{"compound": "cubic BP", "method": "GW (G0W0 from PBE)", "calculated lowest direct bandgap [eV]": 4.287, "expt.": "BP (F-43m): smallest direct gap = 4.25 eV (film, photo- and electroreflectance)"}
{"compound": "LaScO3", "space_group": "P-6m2", "system": "at 6 GPa", "method": "B3LYP", "calculated lowest direct bandgap [eV]": 3.778, "expt.": "LaScO3 (Pnma) at ambient pressure: band gap = 6.0 eV (onset of optical conductivity)"}
{"compound": "SnGaSrH", "space_group": "P3m1, no. 156", "method": "PBE+D3", "calculated lowest direct bandgap [eV]": 0.476}
{"compound": "zinc-blende ZnSe", "space_group": "F-43m", "system": "at 2 GPa", "method": "HSE06@PBE", "calculated lowest direct bandgap [eV]": 2.534, "expt.": "ZnSe (cubic, F-43m) at ambient pressure: band gap = 2.8 eV"}
{"compound": "ZnLiPS4", "space_group": "I-4, no. 82", "system": "at 4.5 GPa", "method": "HSE", "calculated lowest direct bandgap [eV]": 4.023}
{"compound": "fluorite-type PbF2", "system": "at 15 GPa", "method": "GW (G0W0 from PBEsol)", "calculated lowest direct bandgap [eV]": 6.558, "expt.": "PbF2 (cubic, Fm-3m) at ambient pressure: band gap = 5.0 eV"}
{"compound": "TiPbO3", "space_group": "P4mm, no. 99", "system": "+2.25% equibiaxial strain in (001)", "method": "r2SCAN0", "calculated lowest direct bandgap [eV]": 4.106}
{"compound": "PbFBr", "space_group": "P4/nmm", "method": "HSE06@PBE", "calculated lowest direct bandgap [eV]": 3.430}
{"compound": "AlBNP", "space_group": "P3m1, no. 156", "system": "uniaxially strained by +0.5% along [11-20]", "method": "GGA-PBE", "calculated lowest direct bandgap [eV]": 1.268}
{"compound": "Au2S", "space_group": "Pn-3m, no. 224", "system": "at 2 GPa", "method": "r²SCAN", "calculated lowest direct bandgap [eV]": 2.331}
{"compound": "Mg2Si", "space_group": "Fm-3m", "system": "-1% biaxial strain in the (110) plane", "method": "r²SCAN", "calculated lowest direct bandgap [eV]": 2.406, "expt.": "unstrained Mg2Si (antifluorite, Fm-3m): smallest direct gap = 2.27 eV (E0 transition at k = 0, tentative assignment, electroreflectance)"}
{"compound": "NaI", "space_group": "Fm-3m, no. 225", "method": "GW (G0W0 from LDA)", "calculated lowest direct bandgap [eV]": 5.641, "expt.": "band gap = 5.8 eV"}
{"compound": "GaAl2N3", "space_group": "Immm, no. 71", "method": "GGA-PBE", "calculated lowest direct bandgap [eV]": 2.575, "expt.": "GaAl2N3 (alloy, P63mc): band gap = 4.87 eV (film, optical transmittance and reflectance)"}
{"compound": "cassiterite (SnO2)", "system": "-0.5% equibiaxial strain in (001)", "method": "HSE03", "calculated lowest direct bandgap [eV]": 2.543, "expt.": "unstrained SnO2 (P42/mnm): band gap = 3.6 eV (0 K)"}
{"compound": "Al2HgSe4", "space_group": "I-4, no. 82", "system": "at the lattice parameters of HgAl2S4", "method": "GGA-PBEsol", "calculated lowest direct bandgap [eV]": 1.609}
{"compound": "HfSiC2", "space_group": "P3m1, no. 156", "method": "GGA-PBE", "calculated lowest direct bandgap [eV]": 1.347}